Crystal; Symmetry; Case; Theory; Remark; Result; lab value
ordered K0.2Li0.8Br; Cc, #9; -; r2SCAN+rVV10; -; magnetic moment per atom 0.0 μB/atom; -
Pa6Ni16Si7; Fm-3m; -; DFT (r2SCAN); the magnetic order is undecided; "maximum local magnetic moment 0.19 μB; saturation magnetization 0.04 T; spin polarization ratio at the Fermi energy (absolute value) 12 %"; -
calcium lutetium oxide (Ca3Lu4O9); C2/m, #12; -; DFT (r2SCAN); -; magnetic moment per atom 0.0 μB/atom; -
LuMnFeO4; R3m; -; r2SCAN+U; -; "ρ 6.60 g/cm^3; ΔE vs. competing phases 32 meV atom⁻¹"; -
cerium rhenium boride (CeRe4B4); P4_2/n, #86; -; DFT (r2SCAN); -; "ρ 13.20 g/cm^3; ΔE vs. competing phases 51 meV atom⁻¹; crystal binding energy relative to isolated atoms 6.93 eV per atom; electronic DOS g(E_F) 0.90 per eV per atom"; -
TiV2RuP4; P21212; -; DFT (r2SCAN); -; average volume per atom 14 Å³/atom; -
scandium nickel silicide (ScNi2Si5); Cmmm, #65; -; DFT (PBE); -; magnetic moment per atom 0.0 μB/atom; -
Cu3F3Mn2O3; P1, #1; -; DFT (r2SCAN); -; "ρ 5.09 g/cm^3; ΔE vs. competing phases 108 meV atom⁻¹; crystal binding energy relative to isolated atoms 4.29 eV per atom; electronic DOS g(E_F) 0.19 per eV per atom"; -
copper chromium vanadium oxide (CuCrVO5); C2/c, #15; -; r2SCAN+U; -; enthalpy of formation -2.0 eV per atom; -
silver tin fluoride (AgSnF6); P-1, #2; -; DFT (PBE); -; average volume per atom 17 Å³/atom; volume = 14.73 Å³/atom (diffraction)
FeRhS4; P21/c; -; PBEsol+DMFT at 600 K with a fixed double counting, paramagnetic; -; "DMFT spectral gap in the paramagnetic state 0.0 eV; DMFT quasiparticle mass enhancement m*/m_b 1.3; Sommerfeld coefficient γ per formula unit from DMFT 19.3 mJ/(mol K²); largest instantaneous local magnetic moment along one axis from DMFT 1.59 μB; DMFT long-time local moment along one axis in the paramagnetic state, maximum over sites 0.4 μB"; -
RbLiO; Pnma; -; r2SCAN+rVV10; -; "elastic shear modulus 15 GPa; modulus of elasticity 41 GPa"; -
lithium strontium nickel nitride (LiSr2NiN2); Pmmm, #47; -; DFT (r2SCAN); -; average volume per atom 17 Å³/atom; -
intermetallic Ta2Cr3Fe; R-3m, #166; -; DFT (PBEsol); -; enthalpy of formation -0.1 eV per atom; -
calcium lutetium gold silicide (CaLuAu2Si2); P-6m2, #187; non-spin-polarized; DFT (r2SCAN); -; B_0 81 GPa; -
calcium nickel oxide (CaNiO3); Pnma, #62; -; DFT (r2SCAN); -; enthalpy of formation -1.9 eV per atom; -